- intermetallic Hf2Ga3 (space group Fdd2): DFT (PBE) ρ_calc 10.55 g cm⁻³, ΔE vs. competing phases -14 meV per atom, atomization energy per atom 4.63 eV/atom, DOS at the Fermi level 0.47 per eV per atom
- Rb2C6I (space group P-3m1): rev-vdW-DF2 ρ_calc 3.56 g cm⁻³, ΔE vs. competing phases 34 meV per atom, DOS at the Fermi level 0.28 per eV per atom
- triclinic CuWO4 (space group P-1): r²SCAN+rVV10 net magnetic moment μ 0.00 Bohr magnetons per atom
- CsSr2TaNb2O8S2 (space group P4/mmm): DFT (PBE) ΔE_f -2.53 eV/atom
- KNi2S3 (potassium nickel sulfide) (space group R-3m), compare: mixture: DFT (PBEsol) volume V from the PBE functional revised for solids (PBEsol) 19.85 Å³/atom, PBEsol formation energy -0.658 eV/atom
- TlBr (space group I41/a): r²SCAN+rVV10 net magnetic moment μ 0.00 Bohr magnetons per atom
- GaRuCl7 (gallium ruthenium chloride) (space group P-1): r²SCAN+rVV10 V/N 24.1 Å³/atom
- KLiTe (space group P4/nmm): hybrid DFT (HSE06) calculated E_g 3.37 eV
- Ni3SnP6 (nickel tin phosphide) (space group C2/c): DFT (r2SCAN) ΔE_f -0.27 eV/atom
- intermetallic Y2NiRh (space group Fm-3m): DFT (r2SCAN) V/N 19.6 Å³/atom
- Y6UO12 (yttrium uranium oxide) (space group R-3): DFT (r2SCAN) calculated E_g 2.17 eV
- VO2Br (space group Cm): r²SCAN+rVV10 net magnetic moment μ 0.00 Bohr magnetons per atom
- Ba2SrBN3 (space group P4mm): r²SCAN+rVV10 ΔE_f -1.06 eV/atom
- RbBiTe2 (rubidium bismuth telluride) (space group R-3m): DFT (PBE) calculated E_g 1.02 eV
- K2PtTe2 (potassium platinum telluride) (space group Immm): DFT (PBE) V/N 33.7 Å³/atom
- CsAgSiCl6 (space group P-421m): r²SCAN+rVV10 ρ_calc 3.12 g cm⁻³, ΔE vs. competing phases 21 meV per atom, atomization energy per atom 3.34 eV/atom
- Chevrel-phase SmMo6Se8: DFT (r2SCAN) (remark: 4f moments left out) net magnetic moment μ 0.00 Bohr magnetons per atom
- Ag2FeSnSe4 (silver iron tin selenide) (space group Pmn21): r²SCAN+rVV10 ρ_calc 5.67 g cm⁻³, ΔE vs. competing phases 37 meV per atom, atomization energy per atom 3.47 eV/atom
- Co2TaTe2 (cobalt tantalum telluride) (space group Pnma): r²SCAN+rVV10 ΔE_f -0.25 eV/atom
- YTiO2N (space group P212121): HSE06+D3 ΔE_f -2.96 eV/atom
- Cs2RuO2Cl4 (space group I4/mmm): DFT (PBE) net magnetic moment μ 0.00 Bohr magnetons per atom
- VO2F (space group Pmn21): r²SCAN+U+rVV10 ρ_calc 3.72 g cm⁻³, ΔE vs. competing phases 38 meV per atom
- matlockite (PbClF) (space group P4/nmm): r²SCAN+rVV10 ρ_calc 7.24 g cm⁻³, ΔE vs. competing phases -47 meV per atom, atomization energy per atom 3.86 eV/atom; vs lab value: density = 7.05 g/cm³ (matlockite)
- Y2Mo2O7 (yttrium molybdenum oxide) (space group Fd-3m): DFT (r2SCAN) V/N 12.3 Å³/atom; vs lab value: volume = 12.17 Å³/atom (diffraction)
- Zr6N6I3Cl5 (space group P1): r²SCAN+rVV10 calculated E_g 1.14 eV
- KFePdF6 (space group P312): r²SCAN+U (remark: the magnetic order is undecided) net magnetic moment μ 0.33 Bohr magnetons per atom
- BaYCuS3 (barium yttrium copper sulfide) (space group Cmcm): hybrid DFT (HSE06) calculated E_g 2.09 eV
- Rb2O (space group R-3m): r²SCAN+rVV10 net magnetic moment μ 0.00 Bohr magnetons per atom
- CdNiF5 (cadmium nickel fluoride) (space group P-1): r²SCAN+U ΔE_f -2.13 eV/atom
- Hg3Ga6S11 (mercury gallium sulfide) (space group P1): DFT (r2SCAN) calculated E_g 1.72 eV
- Ag2SrTa2O7 (silver strontium tantalum oxide) (space group C2/m): hybrid DFT (HSE06) calculated smallest direct band-gap energy E_g,dir 2.97 eV
- Ba3SrCuO5 (barium strontium copper oxide) (space group Pmmn): DFT (r2SCAN) ΔE vs. competing phases 21 meV per atom